DFT results

1. La2 Lu2 S1 Se1 Te2 (space group P2/m): HSEsol cell volume per atom 26.6 Å3/atom
2. Ta5 Ti1 (space group P2_1/m): r2SCAN cell volume per atom 17.9 Å3/atom
3. Ba2 Ga1 Pt1 (space group R3m): r2SCAN+D3(BJ)-ATM cell volume per atom 38.1 Å3/atom
4. Mg2 Mn1 Ni3 (space group P6_3/mmc): r2SCAN cell volume per atom 13.5 Å3/atom
5. As1 Co1 Ti1 (space group Pnma): PBEsol cell volume per atom 13.1 Å3/atom
6. Li1 O1 Rb1 (space group Pnma): PBEsol cell volume per atom 16.6 Å3/atom [experimental value: volume 17.11 Å³/atom (diffraction)]
7. O6 Sr1 V2 (space group C2/m): SevenNet-l3i5 (machine-learned potential) cell volume per atom 13.6 Å3/atom [experimental value: O6 Sr1 V2 (Pnma): volume 12.49 Å³/atom (diffraction)]
8. C1 S3 Sc4 (space group I4/mmm): HSE06 cell volume per atom 16.4 Å3/atom
9. Cs2GeBr3Cl2I (space group Cm): PBEsol cell volume per atom 33.9 Å3/atom
10. In1 Mg2 Rh1 (space group Cmcm): PBEsol cell volume per atom 17.4 Å3/atom
11. BaAu6Ge (space group R-3m): MACE-MPA-0 (machine-learned potential) cell volume per atom 23.6 Å3/atom
12. Ti2Rh8ZnIn3Ga2 (space group I4/mmm): r2SCAN cell volume per atom 14.9 Å3/atom
13. Ba1 Ge6 Ir4 (space group I-42m): PBEsol cell volume per atom 18.3 Å3/atom
14. Ba2 O7 Sr1 Ti2 (space group Cmmm): rigid-ion Morse (force field) cell volume per atom 13.9 Å3/atom
15. Co3 Ta2 (space group Fdd2): r2SCAN cell volume per atom 13.1 Å3/atom
16. Ag3 Cu2 (space group R-3m): r2SCAN+D4 cell volume per atom 14.9 Å3/atom
17. InGa2P2Sb (space group Imm2): PBEsol cell volume per atom 24.4 Å3/atom
18. Cd2 Nb1 O7 Ta1 (space group Cm): SevenNet-0 (machine-learned potential) cell volume per atom 16.3 Å3/atom
19. Co1 Ni1 Ti2 (space group Amm2): EAM (force field) (remark: doubtful: it relaxed to a cell whose proportions differ from the given one's by over 8%) cell volume per atom 14.3 Å3/atom
20. O1 Pb1 S1 (space group P2_13): PBEsol cell volume per atom 17.7 Å3/atom
21. Nb1 S2 (space group R-3m): r2SCAN+D3(BJ) cell volume per atom 19.7 Å3/atom
22. As1 Ba1 Cu1 (space group I4_1md): MACE-MPA-0 (machine-learned potential) cell volume per atom 25.7 Å3/atom
23. zircon-type ScAsO4: PBEsol cell volume per atom 11.6 Å3/atom
24. As1 P5 S2 Sc8 (space group Immm): PET-OMAD-S (machine-learned potential) cell volume per atom 18.0 Å3/atom